Computed values

At the HSE06 level, barium manganese zinc fluoride (BaMnZnF6) (space group #149) shows a mean atomic volume of 16.3 Å³/atom.
At the r2SCAN level, lithium radium lead selenide (Li2RaPbSe4) (space group #121) shows a mean atomic volume of 29.0 Å³/atom.
At the r2SCAN level, lanthanum silver antimonide (La3Ag3Sb4) (space group #220) shows a mean atomic volume of 26.8 Å³/atom.
According to PET-OMAD-S (machine-learned potential), Cd2SnSSe2 (space group P-3m1) has a mean atomic volume of 22.7 Å³/atom.
At the PBEsol level, Ag2InSn intermetallic (space group #11) shows a mean atomic volume of 20.9 Å³/atom.
At the PET-OMat-S (machine-learned potential) level, Au3AsSSe3 (space group Cm) shows a mean atomic volume of 25.5 Å³/atom.
According to PBEsol, Hf4Al3 (space group P6/mmm) has a mean atomic volume of 18.7 Å³/atom.
According to r2SCAN, Mg3Hg3Se4Te2 (space group #156) (pressure: 2 GPa) has a mean atomic volume of 28.9 Å³/atom.
According to GFN1-xTB (tight binding), lead cadmium telluride (Pb3CdTe4) (space group #166) has a mean atomic volume of 29.8 Å³/atom.
At the MACE-MPA-0 (machine-learned potential) level, Ga3BP4 (space group #121) (pressure: 6 GPa) shows a mean atomic volume of 17.1 Å³/atom.
According to HSE06+D3, C8H6ClN (space group #2) has a mean atomic volume of 11.6 Å³/atom.
According to SOGGA, Al4C2SSe (space group I-4) has a mean atomic volume of 15.7 Å³/atom.
In experiments on unstrained Mg4Ta2O9 (P-3c1), the volume is 10.82 Å³/atom (diffraction). According to PBEsol, corundum-type Mg4Ta2O9 ((0001) in-plane biaxial strain of +1.5%) has a mean atomic volume of 11.0 Å³/atom.
According to r2SCAN, molybdenum manganese iridium germanide (MoMnIrGe) (space group #216) (uniaxial strain ε = +2% along [001]) (remark: doubtful) has a mean atomic volume of 14.1 Å³/atom.
According to r2SCAN, hafnium cobalt selenide (Hf6CoSe2) (space group #189) (uniaxial strain ε = +1.6% along [1-100]) has a mean atomic volume of 18.7 Å³/atom.
At the HSE06 level, ScTaO4 (space group P21212) shows a mean atomic volume of 11.7 Å³/atom.